Formula; Symmetry; System; Theory; Remark; Highest Γ-point phonon frequency [cm-1]; measured
IrAl2; P4/mmm; +0.5% uniaxial strain along [110]; MACE-MPA-0 (machine-learned potential); without LO-TO splitting; 361; -
TlGaSe2; P-6m2; -; PBE+D3(BJ); without LO-TO splitting; 282; -
NaSc2NbO6; P4mm; -; SevenNet-l3i5 (machine-learned potential); without LO-TO splitting; 806; -
rock-salt HfB; Fm-3m; -; DFT (PBE); without LO-TO splitting; 452; -
cubic ZrN; -; -; DFT (PBE); without LO-TO splitting; 480; -
cubic AlP; -; +1.2% uniaxial strain along [110]; DFT (PBE); without LO-TO splitting; 428; unstrained AlP (zincblende, F-43m): zone-centre TO phonon 439.4 cm⁻¹ (single crystal)
Al3SbAs2; P3m1; +2.25% shear strain between [11-20] and [1-100]; DFT (PBE); without LO-TO splitting; 358; -
In4AlPSb4; P4mm; -; PET-OMAD-S (machine-learned potential); without LO-TO splitting; 260; -
MgO; Pm-3n; -; DFT (PBE); without LO-TO splitting; 671; MgO (rocksalt, Fm-3m): highest zone-centre phonon 401 cm⁻¹ (powder, IR absorption)
Cu3Au-type Cu3Pt; -; -; DFT (PBE); without LO-TO splitting; 223; -
In2Ga3P5; C2; -; GFN1-xTB (tight binding); without LO-TO splitting; 354; -
KLaAu4O8; I-4; -; MACE-MPA-0+D3(BJ) (machine-learned potential); without LO-TO splitting; 601; -
LaLuCu2O4; C2/m; -; SevenNet-0 (machine-learned potential); without LO-TO splitting; 673; -
GeSi3; P3m1; -1% biaxial strain in the (10-10) plane; DFT (PBE); without LO-TO splitting; 490; Si0.75Ge0.25 (diamond-type random alloy, Fd-3m): highest zone-centre phonon 502 cm⁻¹ (film, 300 K, Raman scattering)
Cd2SSe; P-4m2; -; DFT (PBE); without LO-TO splitting; 236; -
AgAlSeS; I2_12_12_1; -; PBEsol+D3; without LO-TO splitting; 451; -